Calculated properties

According to r2SCAN meta-GGA, PrGeSi (Imma, no. 74) (remark: metallic, and in good metals electrons carry most of the heat) has a B/G of 3.69, a longitudinal sound velocity v_L of 4.14 km/s, a transverse wave speed c_T of 1.85 km/s, a Debye-averaged speed of sound of 2.09 km/s, a Debye temp. of 221 K and a minimum lattice contribution to the thermal conductivity of 0.55 W/mK.
According to r2SCAN meta-GGA, zirconium gold phosphide (Zr₂AuP) (R3̄m, no. 166) (remark: metallic, and in good metals electrons carry most of the heat) has a B/G of 2.44, a longitudinal sound velocity v_L of 4.87 km/s, a transverse wave speed c_T of 2.51 km/s, a Debye-averaged speed of sound of 2.81 km/s, a Debye temp. of 308 K and a minimum lattice contribution to the thermal conductivity of 0.74 W/mK.
At the r2SCAN meta-GGA level, the Ta-Pt-Cu compound TaPt₂Cu₂ (C2/m, no. 12) (remark: metallic, and in good metals electrons carry most of the heat) shows a B/G of 2.88, a longitudinal sound velocity v_L of 4.55 km/s, a transverse wave speed c_T of 2.22 km/s, a Debye-averaged speed of sound of 2.49 km/s, a Debye temp. of 306 K and a minimum lattice contribution to the thermal conductivity of 0.85 W/mK.
At the r2SCAN meta-GGA level, neptunium ruthenium silicide (NpRu₂Si₂) (I4/mmm, no. 139) (remark: metallic, and in good metals electrons carry most of the heat) shows a B/G of 1.76, a longitudinal sound velocity v_L of 5.21 km/s, a transverse wave speed c_T of 2.96 km/s, a Debye-averaged speed of sound of 3.29 km/s, a Debye temp. of 382 K and a minimum lattice contribution to the thermal conductivity of 0.94 W/mK.
At the r2SCAN meta-GGA level, FeSiP₆ (C2/m, no. 12) shows a B/G of 1.24, a longitudinal sound velocity v_L of 8.66 km/s, a transverse wave speed c_T of 5.40 km/s, a Debye-averaged speed of sound of 5.95 km/s, a Debye temp. of 712 K and a minimum lattice contribution to the thermal conductivity of 1.8 W/mK.
Experimentally, MgMn6Sn6 (P6/mmm) has a Debye temperature of 313 K (single crystal, calorimetric, T^3 term of the heat capacity). At the r2SCAN meta-GGA level, the Mg-Mn-Sn compound MgMn₆Sn₆ (P6/mmm, no. 191) (remark: metallic, and in good metals electrons carry most of the heat) shows a B/G of 1.46, a longitudinal sound velocity v_L of 4.10 km/s, a transverse wave speed c_T of 2.46 km/s, a Debye-averaged speed of sound of 2.72 km/s, a Debye temp. of 303 K and a minimum lattice contribution to the thermal conductivity of 0.70 W/mK.
At the r2SCAN+rVV10 level, FeMo₂O₈(O₂) (P1̄, no. 2) shows a B/G of 1.60, a longitudinal sound velocity v_L of 3.78 km/s, a transverse wave speed c_T of 2.21 km/s, a Debye-averaged speed of sound of 2.45 km/s, a Debye temp. of 307 K and a minimum lattice contribution to the thermal conductivity of 0.81 W/mK.
According to r2SCAN meta-GGA, scandium telluride (Sc₅Te) (Cm, no. 8) (remark: metallic, and in good metals electrons carry most of the heat) has a B/G of 2.07, a longitudinal sound velocity v_L of 4.89 km/s, a transverse wave speed c_T of 2.65 km/s, a Debye-averaged speed of sound of 2.96 km/s, a Debye temp. of 305 K and a minimum lattice contribution to the thermal conductivity of 0.68 W/mK.